Calculated properties

Ba4Fe2Se4I5 [I4/m, No. 87] / DFT-HSE06 / computed smallest valence-to-conduction band separation at the same k-point: 2.21 eV
Ti4Ir3 [I4/mmm, No. 139] / DFT-r2SCAN / ρ_calc: 12.07 g/cm³ / energy above the lowest-energy combination of other phases: 49 meV atom⁻¹ / atomisation energy per atom: 6.56 eV atom⁻¹ / density of states at the Fermi level: 0.76 per eV per atom
Rb2TeO3 [C2/m, No. 12] / DFT-HSE06 / computed smallest valence-to-conduction band separation at the same k-point: 4.92 eV
Ruddlesden-Popper Ba2PbO4 [I4/mmm, No. 139] / B3LYP / computed smallest valence-to-conduction band separation at the same k-point: 3.26 eV / computed band gap including spin-orbit coupling: 2.64 eV / ρ_calc: 7.09 g/cm³ / energy above the lowest-energy combination of other phases: -25 meV atom⁻¹; vs experiment: band gap 1.7 eV (tetragonal, powder), density 7.34 g/cm³ (tetragonal)
Ti5Sn2(31-1) surface [C2/m, No. 12] / DFT-r2SCAN / E_surf: 1.51 J m⁻²
Ca3Mn2WO9 [P21/c, No. 14] / Meep, on r²SCAN+U with the gap of HSE06 / WGP extinction ratio at 365 nm: 4.5 dB / optical transmission through the wire-grid polarizer (WGP) at 365 nm: 81 %
Cd4TeS3 [P-43m, No. 215] / DFT-HSE06 / computed band gap Eg: 1.64 eV
Er5Pt2Tl4 [Pbam, No. 55] / DFT-r2SCAN / ρ_calc: 12.86 g/cm³ / energy above the lowest-energy combination of other phases: -10 meV atom⁻¹ / density of states at the Fermi level: 0.50 per eV per atom
BaSr2Au2 [R-3, No. 148] / DFT-r2SCAN / atomic volume: 34.8 A^3/atom
PdBi [P63/mmc] / DFT-r2SCAN / electrical resistivity at 300 K: 11.3 micro-ohm cm
delafossite CuRhO2 [R-3m] / r²SCAN+U+rVV10 / ρ_calc: 7.09 g/cm³ / energy above the lowest-energy combination of other phases: -42 meV atom⁻¹
LaV3O9 [P21/m] / r²SCAN+D4 / ρ_calc: 4.25 g/cm³ / energy above the lowest-energy combination of other phases: 14 meV atom⁻¹
Fe6Ge2B(10-10) surface [P-62m, No. 189] / DFT-r2SCAN / E_surf: 1.62 J m⁻²
MgIrO4 [P21/c] / DFT-r2SCAN / site magnetic moment (max.): 0.76 Bohr magnetons / volume magnetization μ0M: 0.00 T / magnitude of the spin polarization at the Fermi level: 0.00 % / min(E_non-FM) − EFM: -73 meV per magnetic atom
NiTi4S8 [C2/m, No. 12] / DFT-r2SCAN / TDDFT absorption depth at 30.4 nm: 26.1 nm / TDDFT absorption depth at 58.4 nm: 10.3 nm / TDDFT reflectance at 30.4 nm: 0.23 % / TDDFT reflectance at 58.4 nm: 25.6 %
Ba4In2N [I41/amd, No. 141] / DFT-r2SCAN / ΔHf: -0.58 eV atom⁻¹
Yb9Sn3O2 [P-3m1, No. 164] / DFT-r2SCAN / atomic volume: 23.7 A^3/atom
GaSiTe [R-3m, No. 166] / r²SCAN+D4 (remark: without LO-TO splitting) / highest Γ-point phonon frequency: 464 1/cm
K6Co2O5 [P42/mnm, No. 136] / r²SCAN+U / site magnetic moment (max.): 2.34 Bohr magnetons / volume magnetization μ0M: 0.00 T / min(E_non-FM) − EFM: -55 meV per magnetic atom
NaZn2GaTe4 [I-42m, No. 121] / phonons at Γ and the response to a field (r²SCAN) / AMSET input static dielectric constant ε0: 10.2 / polar phonon effective energy ħω_eff: 22 meV
Zn3BeTe4 [P-43m, No. 215] / G0W0 from r²SCAN / G0W0 quasiparticle lifetime of electrons 15 eV above the conduction band minimum: 0.54 fs
Ta4SeS [P4mm, No. 99] / r²SCAN+rVV10 / ħω_p,a: 2.93 eV / ωp (E ∥ b): 2.93 eV / plasma frequency along the c axis: 2.03 eV / ωp (maximum over directions): 2.93 eV
In2HfS3 [P21/m], (100) surface / DFT-r2SCAN / E_surf: 0.11 J m⁻²
Rb2NaBiF6 [Fm-3m, No. 225] / DFT-HSE06 / computed band gap Eg: 6.41 eV
BaSn2 [P-3m1, No. 164] / rev-vdW-DF2 / atomic volume: 35.3 A^3/atom; vs experiment: volume 34.65 Å³/atom (293 K, diffraction)
Sc2S3 [Fddd, No. 70] / DFT-r2SCAN / ρ_calc: 2.89 g/cm³ / energy above the lowest-energy combination of other phases: -126 meV atom⁻¹ / atomisation energy per atom: 5.58 eV atom⁻¹; vs experiment: density 2.91 g/cm³ (orthorhombic, 298 K), cohesive energy 5.71 eV per atom (heats of formation)
LaCu6Ag6 [Immm, No. 71] / DFT-PBEsol / ΔHf: -0.05 eV atom⁻¹
BaCaZr2O6 [I4mm] / DFT-HSE06 / ΔHf: -3.35 eV atom⁻¹
KLi3TiO4 [P-1, No. 2] / DFT-r2SCAN / bulk elastic modulus: 67 GPa
CsRbO2 [P-62m] / r²SCAN+rVV10 / ΔHf: -1.18 eV atom⁻¹
HgIn4Te3(010) surface [P2/c, No. 13] / DFT-r2SCAN / workfunction: 4.23 eV
Dy6FeTe2 [P-62m, No. 189] / r²SCAN+rVV10 (remark: 4f moments left out) / site magnetic moment (max.): 2.46 Bohr magnetons / volume magnetization μ0M: 0.04 T / magnitude of the spin polarization at the Fermi level: 6 % / min(E_non-FM) − EFM: 52 meV per magnetic atom